[OFR2] ditungsten nitride (space group P-31m): density of states within about 0.2 eV of the Fermi energy = 0.543 states/eV per atom
[TASK] Na3MoO4 (space group I-42m): calculated E_g = 1.4 eV
[rMS-RPBEl] Zr2Si (space group I4/mcm), -0.75% uniaxial strain along [001]: volume per atom = 19 A^3/atom; vs expt.: unstrained Zr2Si (I4/mcm): volume 19.39 Å³/atom (diffraction)
[GGA-PBEsol] Cr2B (space group I4/mcm), +2% uniaxial strain along [001]: density of states within about 0.2 eV of the Fermi energy = 0.852 states/eV per atom, total energy per atom referenced to zero strain = 4.443 meV/atom, longitudinal stress in uniaxial tension (+) or compression (−) = 7.915 GPa
[GGA-PBEsol] Hf4Pt3Ag (space group Pm): formation enthalpy = -0.8 eV/atom
[MACE-MPA-0 (machine-learned potential)] MgAlBr6 (space group Fm-3m): formation enthalpy = -1.0 eV/atom
[DFT-LDA] ZrTaAu8 (space group Cmmm): volume per atom = 17 A^3/atom
[GGA-PBEsol] ordered In0.4Sc0.2Al0.4N (space group I-4m2): effective mass of electrons = 0.21 m₀